Computed values

With PBEsol, we obtain for InCoAu2Sn2 in Immm, No. 71 a ρ of 11.58 g/cm^3, an average nearest-neighbor distance of 2.737 angstrom, a cell parameter a of 3.191 angstrom, a b-axis lattice constant of 4.335 angstrom, a c lattice constant of 16.69 angstrom and a ⟨d⟩ from the Co site to its 8 NNs of 2.672 angstrom. With PBE, we obtain for PdCuSnBi in Pmm2, No. 25 a ρ of 9.591 g/cm^3, an average nearest-neighbor distance of 2.727 angstrom, a cell parameter a of 4.256 angstrom, a b-axis lattice constant of 5.536 angstrom, a c lattice constant of 7.314 angstrom and a ⟨d⟩ from the Pd site to its 8 NNs of 2.810 angstrom. Calculations on InF3 in Fm-3m with r2SCAN yield a ρ of 7.298 g/cm^3, an average nearest-neighbor distance of 2.333 angstrom, a cell parameter a of 5.388 angstrom and a ⟨d⟩ from the In site to its 8 NNs of 2.333 angstrom. When InF3 (hexagonal, R-3c) is measured, the density is 4.39 g/cm³ (298 K). Calculations on In4C2Ge in R3m with rev-vdW-DF2 yield a ρ of 6.335 g/cm^3, an average nearest-neighbor distance of 2.433 angstrom, a cell parameter a of 3.583 angstrom, a c lattice constant of 39.32 angstrom and a d_avg (In site to first-shell neighbours) of 2.370 angstrom. Calculations on Ge2Si in Fm-3m with PBE yield a ρ of 4.785 g/cm^3, an average nearest-neighbor distance of 2.693 angstrom, a cell parameter a of 6.220 angstrom and a ⟨d⟩ from the Ge site to its 10 NNs of 2.943 angstrom. Calculations on ordered Al0.75In0.25As in P-43m, No. 215 with r2SCAN yield a ρ of 4.260 g/cm^3, an average nearest-neighbor distance of 2.487 angstrom, a cell parameter a of 5.780 angstrom and a ⟨d⟩ from the Al site to its 4 NNs of 2.470 angstrom. Calculations on GdCuZn in Imm2, No. 44 with PBE yield a ρ of 8.120 g/cm^3, an average nearest-neighbor distance of 2.715 angstrom, a cell parameter a of 4.440 angstrom, a b-axis lattice constant of 7.054 angstrom, a c lattice constant of 7.475 angstrom and a ⟨d⟩ from the Gd site to its 14 NNs of 3.182 angstrom. Calculations on InGaSe3 in C2/m, No. 12 with PBEsol yield a ρ of 5.732 g/cm^3, an average nearest-neighbor distance of 2.561 angstrom, a cell parameter a of 16.43 angstrom, a b-axis lattice constant of 3.978 angstrom, a c lattice constant of 7.678 angstrom and a lattice angle β of the conventional cell of 103.3 °. Calculations on BAlAsSb in P3m1 (at 4 GPa) with PBEsol yield a ρ of 4.979 g/cm^3, an average nearest-neighbor distance of 2.281 angstrom and a ⟨d⟩ from the B site to its 4 NNs of 2.251 angstrom. Calculations on PbSiGe2 in Cm, No. 8 with PBE yield a ρ of 5.822 g/cm^3, an average nearest-neighbor distance of 2.511 angstrom, a cell parameter a of 15.85 angstrom, a b-axis lattice constant of 4.185 angstrom, a c lattice constant of 10.18 angstrom and a lattice angle β of the conventional cell of 105.4 °. With r2SCAN, we obtain for ZrTiNb2Si4 in Pmm2 a ρ of 5.641 g/cm^3, an average nearest-neighbor distance of 2.607 angstrom, a cell parameter a of 3.643 angstrom, a b-axis lattice constant of 7.542 angstrom, a c lattice constant of 4.684 angstrom and a d_avg (Nb site to first-shell neighbours) of 2.770 angstrom. Calculations on titanium monosilicide (TiSi) in Fm-3m, No. 225 with PBE yield a ρ of 3.822 g/cm^3, an average nearest-neighbor distance of 2.546 angstrom, a cell parameter a of 5.092 angstrom and a ⟨d⟩ from the Si site to its 6 NNs of 2.546 angstrom. As measured, TiSi (Pnma) has a density of 4.21 g/cm³ (X-ray). With r2SCAN+rVV10, we obtain for ordered HfS0.5Se0.75Te0.75 in P3m1, No. 156 a ρ of 7.284 g/cm^3, an average nearest-neighbor distance of 2.696 angstrom, a cell parameter a of 3.707 angstrom, a c lattice constant of 26.78 angstrom and a d_avg (Hf site to first-shell neighbours) of 2.711 angstrom. Calculations on InB2N3 in Cm, No. 8 with PBE+D3(BJ) yield a ρ of 4.619 g/cm^3, an average nearest-neighbor distance of 1.637 angstrom, a cell parameter a of 12.84 angstrom, a b-axis lattice constant of 2.631 angstrom, a c lattice constant of 8.460 angstrom and a lattice angle β of the conventional cell of 116.1 °. With PBEsol, we obtain for HfSiC2 in P63mc, No. 186 a ρ of 7.398 g/cm^3, an average nearest-neighbor distance of 1.964 angstrom, a cell parameter a of 3.280 angstrom, a c lattice constant of 11.11 angstrom and a ⟨d⟩ from the Hf site to its 4 NNs of 2.120 angstrom. With r2SCAN, we obtain for GaAlBN3 in P3m1, No. 156 a ρ of 4.456 g/cm^3, an average nearest-neighbor distance of 1.733 angstrom, a cell parameter a of 2.970 angstrom, a c lattice constant of 7.294 angstrom and a ⟨d⟩ from the Ga site to its 4 NNs of 1.900 angstrom. Calculations on VNbS4 in Pmma, No. 51 with PBE yield a ρ of 2.699 g/cm^3, an average nearest-neighbor distance of 2.268 angstrom, a cell parameter a of 7.901 angstrom, a b-axis lattice constant of 4.865 angstrom, a c lattice constant of 8.708 angstrom and a d_avg (S site to first-shell neighbours) of 2.335 angstrom. Calculations on Sn4GeSiO8 in P3m1 with PBEsol yield a ρ of 5.228 g/cm^3, an average nearest-neighbor distance of 1.941 angstrom, a cell parameter a of 6.749 angstrom, a c lattice constant of 5.666 angstrom and a ⟨d⟩ from the Sn site to its 6 NNs of 2.505 angstrom. Calculations on Rh5CoAl6 in Cmmm, No. 65 with PBE yield a ρ of 7.689 g/cm^3, an average nearest-neighbor distance of 2.556 angstrom, a cell parameter a of 4.214 angstrom, a b-axis lattice constant of 12.65 angstrom, a c lattice constant of 5.958 angstrom and a ⟨d⟩ from the Rh site to its 8 NNs of 2.587 angstrom. Calculations on TaVS5 in Cmmm, No. 65 with r2SCAN yield a ρ of 2.944 g/cm^3, an average nearest-neighbor distance of 2.248 angstrom, a cell parameter a of 9.004 angstrom, a b-axis lattice constant of 11.06 angstrom, a c lattice constant of 8.886 angstrom and a ⟨d⟩ from the S site to its 2 NNs of 2.285 angstrom. Calculations on BaPb in Cmcm, No. 63 with PBEsol yield a ρ of 7.107 g/cm^3, an average nearest-neighbor distance of 3.374 angstrom, a cell parameter a of 5.305 angstrom, a b-axis lattice constant of 12.68 angstrom, a c lattice constant of 4.785 angstrom and a ⟨d⟩ from the Pb site to its 2 NNs of 3.106 angstrom. When it is measured, a = 5.29, b = 12.6, c = 4.78 Å (on the paper's own axes). With PBEsol, we obtain for NiZrF6 in Fm-3m, No. 225 a ρ of 3.465 g/cm^3, an average nearest-neighbor distance of 1.981 angstrom, a cell parameter a of 7.968 angstrom and a ⟨d⟩ from the Ni site to its 6 NNs of 1.977 angstrom. Calculations on Cu3Pd3Sb2 in I-4m2, No. 119 with PBEsol yield a ρ of 10.37 g/cm^3, an average nearest-neighbor distance of 2.683 angstrom, a cell parameter a of 3.954 angstrom, a c lattice constant of 15.43 angstrom and a ⟨d⟩ from the Cu site to its 12 NNs of 2.765 angstrom. With PBE, we obtain for iron diantimonide (FeSb2) in Pnnm, No. 58 a ρ of 8.036 g/cm^3, an average nearest-neighbor distance of 2.575 angstrom, a cell parameter a of 5.756 angstrom, a b-axis lattice constant of 6.504 angstrom, a c lattice constant of 3.304 angstrom and a ⟨d⟩ from the Sb site to its 4 NNs of 2.671 angstrom. Experimentally, it has a density of 8.27 g/cm³ (seinajokite, marcasite type) and a = 5.833, b = 6.736, c = 3.197 Å (diffraction, on the paper's own axes).